Simulation summary

Compound, Space group, System, Theory, Volume [Å³ per atom], experiment
cubic Ra₂YMoO₆, Fm3̄m, -, GAM, 16, -
monoclinic ScGaN₂, P2/m, ε_biax = +2.4% in the (100) plane, HSE06, 11, -
cubic PtCu, Pm3̄m, -, PBEsol, 13, -
orthorhombic ZnP₂ (zinc diphosphide), Pna2₁, -, r2SCAN, 20, ZnP2 (P43212): volume = 19.82 Å³/atom (diffraction)
wurtzite CdS, P63mc, +4.5% biaxial strain in the (0001) plane, PBEsol, 26, unstrained CdS (P63mc): volume = 25.12 Å³/atom (diffraction)
monoclinic LaCO, C2/m, -, optPBE-vdW, 17, -
CuAu-type copper indium disulfide, -, -, PET-OMAD-S (machine-learned potential), 21, CuInS2 (I-42d): volume = 21.22 Å³/atom (diffraction)
chalcopyrite copper aluminum sulfide, I4̄2d, -, PET-OMat-S+D3(BJ) (machine-learned potential), 18, volume = 18.38 Å³/atom (diffraction)
orthorhombic SnGeSi₆, Pmm2, under an applied pressure of 4 GPa, HSE06, 21, -
tetragonal TaCo₂B₂, I4/mmm, ε_biax = -1.5% in the (110) plane, PBEsol, 9, -
tetragonal Rb₂AuI, P4/mmm, -, BEEF-vdW, 43, -
Nb2MoZn, P4/mmm, -, MS0, 16, -
bcc niobium metal, -, ε_biax = +2% in the (001) plane, LDA, 18, unstrained Nb (Im-3m): volume = 18.56 Å³/atom (diffraction)
KRbLaYTe4, P2/m, -, LDA, 35, -
orthorhombic GaAl₄PAs₄, Imm2, under an applied pressure of 1.5 GPa, HSE06, 22, -
MgAl2ZrO6, P-3m1, -, r2SCAN+rVV10, 11, -